Calculated properties

| compound | symmetry | measured | functional | remark | cell volume per atom [A^3/atom] |
|---|---|---|---|---|---|
| La3BiSe2 | P-3m1, trigonal | - | SevenNet-l3i5 (machine-learned potential) | - | 31 |
| TiCo2Al5 | P2/m, monoclinic | - | HISS | - | 14 |
| SnSiTe3 | P-31m | - | rev-vdW-DF2 | - | 31 |
| InAlGaBP4 | Pm, monoclinic | - | GFN1-xTB (tight binding) | - | 20 |
| ZnHfO3 | Pnma, orthorhombic | - | r2SCAN meta-GGA | - | 11 |
| Ba2ZrSnO6 | Fm-3m, cubic | - | rigid-ion Morse (force field) | - | 14 |
| TiAl3Cu12 | Fmm2, orthorhombic | - | r2SCAN meta-GGA | - | 12 |
| Zr3S | Cmcm, orthorhombic | - | r2SCAN meta-GGA | - | 20 |
| Nb4Pd3Pt9 | Cm, monoclinic | - | BEEF-vdW | - | 16 |
| ordered Rb3.5K0.5HClBr2 | Cm, monoclinic | - | HSE06 hybrid DFT | - | 37 |
| BiSb3S2Se2Te2 | Pm, monoclinic | - | r²SCAN+D3(BJ) | - | 29 |
| YAu2Zn5 | C2/m, monoclinic | - | DFT (PBEsol) | - | 17 |
| Ag2S3 | Fdd2 | - | DFT (PBEsol) | - | 22 |
| Cu4CoSi2S7 | C2, monoclinic | - | HSE06 hybrid DFT | not the ground state | 18 |
| Mg2AuAg | Fm-3m, cubic | - | DFT (PBEsol) | - | 17 |
| BaAlSnH | P3m1 | - | DFT (PBEsol) | - | 23 |
| NaSr4B3N6 | Im-3m, cubic | volume 15.48 Å³/atom (diffraction) | PET-OMAD-S (machine-learned potential) | - | 15 |
| Ti5Pd | Cmmm, orthorhombic | - | MEAM (force field) | - | 17 |
| ordered Si0.5Ge0.25Sn0.25 | Ama2, orthorhombic | - | DFT (PBEsol) | - | 24 |
| Cs2CuAgCrTe4 | Cm, monoclinic | - | DFT (PBEsol) | - | 30 |
| Os4Sb4TeS3 | P1 | - | PET-MAD-S 1.6 (machine-learned potential) | - | 20 |
| Sr2Ca2SnPb3Te8 | C2/m, monoclinic | - | DFT (PBEsol) | - | 34 |
| ordered In0.4Al0.6P0.6As0.4 | Cm, monoclinic | - | r²SCAN+D3(BJ) | - | 23 |
| Hf3RuZn2 | P4/mmm | - | r2SCAN meta-GGA | - | 17 |
| NiCu2Si | I-4m2, tetragonal | - | r2SCAN meta-GGA | - | 11 |
| LaCoSb2 | P4/nmm, tetragonal | - | PET-OMat-S (machine-learned potential) | - | 24 |
| Zr2Ir3In2 | Cm, monoclinic | - | MACE-MPA-0 (machine-learned potential) | - | 19 |
| ordered Sr0.25Ca1.75Ni | P1, triclinic | - | r2SCAN meta-GGA | - | 30 |
| BaAu2InSn | P4/nmm, tetragonal | - | DFT (PBEsol) | - | 26 |
| Mg3Se2Te | Cm, monoclinic | - | SCAN+rVV10 | - | 28 |
| Pb2FeBiO6 | C2/m | - | r2SCAN meta-GGA | not the ground state | 14 |
| FeAl5 | Pmma, orthorhombic | - | DFT (PBEsol) | - | 15 |